* NaTlSe2S (space group Cm): SG4 bulk modulus 21 GPa
* InGa2P2As (space group I-4m2): DFT-PBEsol bulk modulus 73 GPa
* Ag2S (space group Cmcm): DFT-PBEsol bulk modulus 33 GPa
* Cs4Au2BiSb (space group Amm2): PET-OMat-S (machine-learned potential) bulk modulus 11 GPa
* CuHg2InS4 (space group Cm): DFT-PBEsol bulk modulus 64 GPa
* RhCo7 (space group Fm-3m): PET-OMat-S (machine-learned potential) bulk modulus 164 GPa
* Sr3AgPd2Zn3Ga3 (space group Cm): PET-MAD-S 1.6 (machine-learned potential) bulk modulus 54 GPa
* MgScNiCu (space group F-43m): DFT-PBEsol bulk modulus 99 GPa
* Cu2FeBr4 (space group I-42m): MACE-MPA-0 (machine-learned potential) bulk modulus 17 GPa
* Ag2CuSbO4 (space group P1): SevenNet-0 (machine-learned potential) bulk modulus 62 GPa
* BaCa4Cd (space group P4/mmm): PET-OMAD-S (machine-learned potential) bulk modulus 18 GPa
* LiSrCuCl3F3 (space group P1): SevenNet-0 (machine-learned potential) (remark: not the ground state) bulk modulus 34 GPa
* ScW5 (space group Cmmm): DFT-PBEsol bulk modulus 250 GPa
* InAu5Al (space group P4/mmm): DFT-PBEsol bulk modulus 133 GPa
* Mo4Ir3Rh (space group I4/mmm): DFT-PBEsol bulk modulus 330 GPa
* Sc2P (space group P4/nmm): DFT-HSE06 bulk modulus 100 GPa
* PbPtS3Se (space group C2/m): DFT-PBEsol bulk modulus 35 GPa
* TaW2Ru (space group F-43m): PET-OMAD-S (machine-learned potential) bulk modulus 274 GPa
* Mg4RhAg (space group P4/mmm): DFT-PBEsol bulk modulus 65 GPa
* ordered Ta2Si0.25Ge0.75 (space group P422): DFT-HSE06 bulk modulus 223 GPa
* SrIr3Ga2 (space group P6/mmm): PET-OMAD-S (machine-learned potential) bulk modulus 164 GPa
* Pd4Ni (space group Immm): DFT-PBEsol bulk modulus 204 GPa
* Ti2Al5Ag (space group Amm2): DFT-PBEsol bulk modulus 114 GPa
* Y2CuAl3 (space group Cm): DFT-HSE06 bulk modulus 78 GPa
* NbLiCu4 (space group F-43m): DFT-HSE06 bulk modulus 119 GPa
* OsIn3 (space group P42/mnm): PET-OMat-S (machine-learned potential) bulk modulus 93 GPa
* Sc2InF7 (space group Cmmm): DFT-PBEsol bulk modulus 83 GPa
* Hf4O (space group Pm-3m): DFT-PBEsol bulk modulus 149 GPa
* Li5Pt (space group P-62m): MACE-MPA-0 (machine-learned potential) bulk modulus 28 GPa
* TiNbAlC (space group P-6m2): PET-OMAD-S (machine-learned potential) bulk modulus 146 GPa [lab value: TiNbAlC (alloy, P63/mmc): bulk modulus 183 GPa (synchrotron XRD in diamond anvil cell)]
* ordered Hf0.5Zr1.5Ni (space group P4mm): PET-OMat-S (machine-learned potential) bulk modulus 117 GPa
* Ta3V2W (space group Cmmm): PET-MAD-S 1.6 (machine-learned potential) bulk modulus 162 GPa